monoclinic K4AuCuAs2 [C2/m] | r2SCAN50 | calculated largest gap near EF: 3.745 eV | calculated gap between the highest occupied and lowest unoccupied levels: 3.745 eV
stannite Ag2ZnSnS4, point defect Lu_{Ag}, site fraction 1/8 | BLYP (remark: doubtful) | calculated largest gap near EF: 0.372 eV
triclinic Ca4In8O15N [P1] | DFT-HSE06 (remark: doubtful) | calculated largest gap near EF: 1.940 eV
monoclinic Na2LaYSe4 [P2/m], point defect Sb_{Se} (next to 1 La, 3 Na and 2 Y), site fraction 1/16 | DFT-HSE06 | calculated largest gap near EF: 1.013 eV | calculated gap between the highest occupied and lowest unoccupied levels: 0.595 eV | total spin moment per cell: 1 μ_B | largest on-site spin moment: 0.488 μ_B
chalcopyrite MgGeP2, point defect Rh_{Ge}, site fraction 1/8 | vdW-DF-C09 (remark: doubtful: the moment doesn't fit the electron count, so bands are partly filled on this k-mesh) | calculated largest gap near EF: 0.466 eV | calculated gap between the highest occupied and lowest unoccupied levels: 0.000 eV [lab value: undoped MgGeP2 (sphalerite, F-43m): band gap = 2.0 eV]
monoclinic ZnWO4 [P2/c], point defect Se_{O} (2-fold site), site fraction 1/16 | DFT-HSE06 (remark: doubtful: it relaxed to a cell whose proportions differ from the given one's by over 8%) | calculated largest gap near EF: 3.627 eV | calculated gap between the highest occupied and lowest unoccupied levels: 3.627 eV
rhombohedral ZnIn2SiO6 [R-3], point defect Sn_{Si}, site fraction 1/4 | DFT (LDA) | calculated largest gap near EF: 1.399 eV | calculated gap between the highest occupied and lowest unoccupied levels: 1.399 eV
hexagonal Ti2Cl3Br3 [P-62m], point defect V_{Ti}^{0}, calculated in a cell of 24 atoms | HSE06+D3(BJ) (remark: doubtful) | calculated largest gap near EF: 1.328 eV
zinc-blende BN, point defect Fe_{B}, site fraction 1/27 | r2SCAN-L | calculated largest gap near EF: 1.619 eV | calculated gap between the highest occupied and lowest unoccupied levels: 0.546 eV [lab value: undoped BN (cubic, F-43m): band gap = 6.4 eV]
tetragonal BeZnSi2P4 [I-4], point defect Ga_{Zn}, site fraction 1/4 | DFT-HSE06 | calculated largest gap near EF: 1.843 eV | calculated gap between the highest occupied and lowest unoccupied levels: 0.000 eV
orthorhombic Al4As3Sb [Amm2] | DFT-HSE06 | calculated largest gap near EF: 1.580 eV | calculated gap between the highest occupied and lowest unoccupied levels: 1.580 eV
tetragonal Hg2Zn2Se3Te [P-4m2] | r2SCANh | calculated largest gap near EF: 0.620 eV | calculated gap between the highest occupied and lowest unoccupied levels: 0.620 eV
orthorhombic HgNO3I [Pnma] | RS-DDH | calculated largest gap near EF: 4.577 eV | calculated gap between the highest occupied and lowest unoccupied levels: 4.577 eV
rhombohedral NiBi2PtO6 [R3], point defect H_{i}^{0}, calculated in a cell of 30 atoms | DD-r2SCANH | calculated largest gap near EF: 1.320 eV | calculated gap between the highest occupied and lowest unoccupied levels: 1.320 eV | total spin moment per cell: 5 μ_B | largest on-site spin moment: 1.696 μ_B
antifluorite Mg2C | DFT-HSE06 | calculated largest gap near EF: 1.370 eV | calculated gap between the highest occupied and lowest unoccupied levels: 1.370 eV
monoclinic GaAl2N3 [C2/m], point defect C_{N} (site 1 of 4), site fraction 1/18 | DFT-HSE06 | calculated largest gap near EF: 3.557 eV | calculated gap between the highest occupied and lowest unoccupied levels: 0.000 eV [lab value: GaAl2N3 (alloy, P63mc): band gap = 4.87 eV (film, optical transmittance and reflectance)]
LaAlSe3 [C2/m], As substituting for Se (next to 2 Al), 1 in 18 | DFT-HSE06 (remark: doubtful) | calculated largest gap near EF: 0.956 eV
rhombohedral Ba2BiTaO6 [R-3] | AK13 | calculated largest gap near EF: 3.130 eV | calculated gap between the highest occupied and lowest unoccupied levels: 3.130 eV [lab value: Ba2BiTaO6 (R-3): band gap = 3.2 eV (film, 40 nm, optical absorption)]
hexagonal Bi2Ge3O9 [P6_3/m], point defect Ti_{Bi}, site fraction 1/4 | PBEsol+SOC | calculated largest gap near EF: 2.439 eV | calculated gap between the highest occupied and lowest unoccupied levels: 0.362 eV
triclinic Cs6Li9S2Br13 [P1], large pair separation | SCAN | calculated largest gap near EF: 2.993 eV | calculated gap between the highest occupied and lowest unoccupied levels: 1.370 eV
trigonal Ge3Se2Te [P3m1] | optPBE-vdW | calculated largest gap near EF: 0.578 eV | calculated gap between the highest occupied and lowest unoccupied levels: 0.578 eV
Cd4HgSeTe4 [I-4], As substituting for Te, 1 in 12 | DFT-HSE06 | calculated largest gap near EF: 1.065 eV | calculated gap between the highest occupied and lowest unoccupied levels: 0.000 eV
monoclinic Al5As2Sb3 [Cm] | BLYP | calculated largest gap near EF: 1.270 eV | calculated gap between the highest occupied and lowest unoccupied levels: 1.270 eV
monoclinic WCl4 [C2/m], point defect Cl_{i}^{0}, calculated in a cell of 40 atoms | MS-B86bl | calculated largest gap near EF: 0.448 eV | calculated gap between the highest occupied and lowest unoccupied levels: 0.063 eV